crystal, symmetry, case, functional, remark, result, lab value
NbW, Pm-3m, -, PBEsol, -, DOS within ~0.4 eV of EF 0.626 states/eV per atom; ω_max(Γ) of the simulation cell 237.4 cm-1; enthalpy of mixing ΔH_mix with respect to pure Im-3m niobium and Im-3m tungsten -45.55 meV/atom, -
ZrNbCN, No. 109, -, PET-OMat-S (machine-learned potential), -, Hill shear modulus 156.0 GPa; Hill-averaged Young's modulus 389.0 GPa; elastic stiffness coefficient c11 547.5 GPa; elastic stiffness coefficient c12 120.6 GPa; elastic stiffness coefficient c13 124.5 GPa; elastic stiffness coefficient c33 475.7 GPa, -
ScAlN2, P3m1, -1.2% biaxial strain in the (0001) plane, PBEsol, -, lowest Γ-point phonon frequency excluding acoustic modes (imaginary reported as negative) 195.6 cm-1; mean κ_lat (T = 300 K) 74.05 W m⁻¹ K⁻¹; κL perpendicular to c at 300 K 82.64 W m⁻¹ K⁻¹; κL along the c axis at 300 K 56.85 W m⁻¹ K⁻¹; average lattice thermal conductivity of the isotopically pure crystal at 300 K 74.09 W m⁻¹ K⁻¹, -
cassiterite (stannic oxide), -, -, mBJ, -, electron effective mass m* 0.29 m_e, electron mass = 0.3 m_e (density-of-states)
TiO, P63/mmc, -, PBEsol, -, DOS within ~0.2 eV of EF 0.411 states/eV per atom; Fermi velocity averaged over the Fermi surface 3.542 10⁵ m/s; Hill shear modulus 177.4 GPa; Hill-averaged Young's modulus 430.4 GPa; elastic stiffness coefficient c11 423.9 GPa; elastic stiffness coefficient c12 165.8 GPa, -
B1 lithium bromide, -, -, r²SCAN+D3(BJ), -, atomic volume 19.7 Å3/atom, volume = 20.81 Å³/atom (diffraction)
CaNiF3, No. 221, -, AM05, -, magnetization M 0.24 Bohr magnetons per atom, -
body-centered cubic niobium metal, -, -, PBEsol, -, DOS within ~0.2 eV of EF 1.482 states/eV per atom; Fermi velocity averaged over the Fermi surface 5.728 10⁵ m/s; direction-averaged ωp 9.413 eV; (ρλ)_avg over directions 3.843 10⁻¹⁶ Ω m², "plasma energy = 7.21 eV (from infrared Drude fit, optical), product of resistivity and mean free path = 3.7 10⁻¹⁶ Ω m² (the empirical constant of Goodman and Kuhn)"
Hf2TiC3, No. 164, -, PBEsol, -, in-plane ρλ product 26.39 10⁻¹⁶ Ω m²; ρλ figure of merit for c-axis transport 22.97 10⁻¹⁶ Ω m²; Poisson's ratio (Voigt–Reuss–Hill average) 0.206; isotropic aggregate VP 6.826 km/s; vt (polycrystal) 4.152 km/s; Debye temperature from elastic wave velocities 605.7 K, -
NbWRhAl, No. 99, -, PBEsol, -, atomic volume 15.3 Å3/atom, -
ordered Hg0.5Zn0.5S0.5Te0.5, No. 160, -, WC, doubtful: it includes the strain energy of another functional's geometry, formation enthalpy -0.32 eV per atom, -
Y2Si, No. 166, -, PBEsol, -, in-plane ρλ product 20.52 10⁻¹⁶ Ω m²; ρλ figure of merit for c-axis transport 23.23 10⁻¹⁶ Ω m², -
TiSi2C3, I-4m2, +0.5% biaxial strain in the (001) plane, HSE06, -, calculated min. direct gap 1.708 eV, -
antifluorite disodium sulfide, -, -, PBEsol, -, Poisson's ratio (Voigt–Reuss–Hill average) 0.245; isotropic aggregate VP 5.354 km/s; vt (polycrystal) 3.112 km/s; Debye temperature from elastic wave velocities 362.3 K, -
BPSe4, No. 82, -, LDA, without LO-TO splitting, highest phonon wavenumber at q = 0 (without LO–TO splitting) 614 cm-1, -
ZrNbN, No. 156, -, PBEsol, -, (ρλ)_avg over directions 27.42 10⁻¹⁶ Ω m²; in-plane ρλ product 30.23 10⁻¹⁶ Ω m²; ρλ figure of merit for c-axis transport 23.12 10⁻¹⁶ Ω m²; Poisson's ratio (Voigt–Reuss–Hill average) 0.300; isotropic aggregate VP 6.750 km/s; vt (polycrystal) 3.608 km/s, -
ordered In0.5Ga0.5N, No. 115, (110) plane strained biaxially by +1%, HSE06@PBE, -, calculated band gap Eg 1.24 eV, "In0.5Ga0.5N (alloy, wurtzite, P63mc): band gap = 1.75 eV (film, 295 K, optical absorption)"
half-Heusler hafnium nickel stannide, -, -, PBEsol, -, a-axis length 6.034 Å; ρ_calc 10.76 g/cm³; mean NN distance 2.613 Å, "a = 6.08 Å (half-Heusler, MgAgAs type), density = 10.5 g/cm³ (AgAsMg type, powder, X-ray density)"
AgAl5, No. 10, -, MACE-MPA-0 (machine-learned potential), -, lowest Γ-point phonon frequency excluding acoustic modes (imaginary reported as negative) 69.81 cm-1, -
wurtzite boron nitride, -, at 9 GPa, PBEsol, -, a-axis length 2.523 Å; cell length c 4.175 Å; ρ_calc 3.580 g/cm³; mean NN distance 1.549 Å; smallest first-neighbour distance of nitrogen 1.549 Å; longest center-to-vertex distance in the N coordination polyhedron 1.563 Å, "BN (wurtzite (B4), P63mc) at ambient pressure: a = 2.55, c = 4.215 Å (X-ray powder diffraction); BN (wurtzite, P63mc) at ambient pressure: density = 3.47 g/cm³ (calculated from X-ray data)"
W2BSi, No. 187, at the lattice parameters of W2CSi, PBE, -, calculated band gap Eg 0.00 eV, -
Al3P2Sb, No. 119, (001) plane strained biaxially by +1.6%, PBE+D3, -, calculated band gap Eg 1.13 eV, -
HfWCN, No. 156, -, r2SCAN, -, in-plane ρλ product 10.78 10⁻¹⁶ Ω m²; ρλ figure of merit for c-axis transport 130.4 10⁻¹⁶ Ω m², -
Pt7Sb, No. 225, -, r2SCAN, -, DOS within ~0.2 eV of EF 1.029 states/eV per atom, -